When intermetallic MnFePtNi₅ (Amm2) is calculated with MACE-MPA-0 (machine-learned potential), the bulk modulus B_0 is 203 GPa.
We ran PET-OMat-S (machine-learned potential) on chromium titanium hafnium nitride (CrTi₂HfN₄) (Cmmm) and found that its bulk modulus B_0 is 264 GPa.
We ran DFT (r2SCAN) on intermetallic TaMn₄Au (F-43m) (remark: doubtful) and found that its bulk modulus B_0 is 122 GPa.
When Cs3Na3As2 (P3m1) is calculated with MACE-MPA-0 (machine-learned potential), the bulk modulus B_0 is 9 GPa.
We ran DFT (PBEsol) on intermetallic Hf₂W (C2/m) and found that its bulk modulus B_0 is 147 GPa.
We ran DFT (PBEsol) on LiAlSe₂ (lithium aluminum selenide) (I-42d) and found that its bulk modulus B_0 is 39 GPa.
We ran PET-MAD-S 1.6 (machine-learned potential) on MoGaO2 (R-3m) and found that its bulk modulus B_0 is 161 GPa.
We ran DFT (PBEsol) on barium tantalum platinum silicide (Ba₂TaPt₄Si₃) (P-4m2) and found that its bulk modulus B_0 is 125 GPa.
We ran PET-OMat-S (machine-learned potential) on ordered In₀.₂₅Ga₀.₃₇₅Al₀.₃₇₅As (P3m1) and found that its bulk modulus B_0 is 59 GPa.
When intermetallic EuPt (P6₃/mmc) is calculated with HISS, the bulk modulus B_0 is 63 GPa.
We ran DFT (r2SCAN) on cerium zinc germanide (CeZnGe) (P6₃/mmc) (remark: doubtful) and found that its bulk modulus B_0 is 73 GPa.
Experimentally, Ta0.6W0.4 (alloy, Im-3m) has a bulk modulus of 237.9 GPa (298 K, ultrasonic pulse superposition). When Ta3W2 (I4/mmm) is calculated with PET-MAD-S 1.6 (machine-learned potential), the bulk modulus B_0 is 172 GPa.
We ran DFT (PBEsol) on ordered Ge₀.₅Sn₂.₅N₄ (F-43m) and found that its bulk modulus B_0 is 182 GPa.
When lanthanum lutetium ruthenium oxide (LaLuRu₂O₆) (R3) is calculated with SevenNet-0 (machine-learned potential) (remark: doubtful: it relaxed to a cell whose proportions differ from the given one's by over 8%), the bulk modulus B_0 is 116 GPa.
We ran Stillinger-Weber (force field) on Cd3ZnSTeSe2 (Amm2) and found that its bulk modulus B_0 is 58 GPa.
We ran DFT (PBEsol) on CoNi2Al8 (P-1) (remark: doubtful: it relaxed to a cell whose proportions differ from the given one's by over 8%) and found that its bulk modulus B_0 is 106 GPa.